DFT results

Formula & Space group & System & Theory & Calculated max. energy gap near EF [eV] & Calculated E_LUMO − E_HOMO [eV] & measured \\
\hline
ordered SnS₁.₇₅Se₀.₂₅ & P1, #1 & - & HSE06@PBE & 1.767 & 1.767 & - \\
LiSrTiH₆ & F-43m, #216 & neutral Li vacancy, 36-atom cell & GGA-PBE & 1.342 & 0.000 & - \\
Ca2PbO4 & Pbam & - & PBEsol+U+D3 & 1.541 & 1.541 & optical gap 2.94 eV (from a Tauc plot, at an unstated temperature, by diffuse reflectance, on a powder) \\
β-silicon nitride & P6₃/m, #176 & S substitutional on N (site 1 of 2), 1 in 24 & GGA-PBE & 3.343 & 0.000 & undoped Si3N4 (amorphous): band gap 5.0 eV (stoichiometric) \\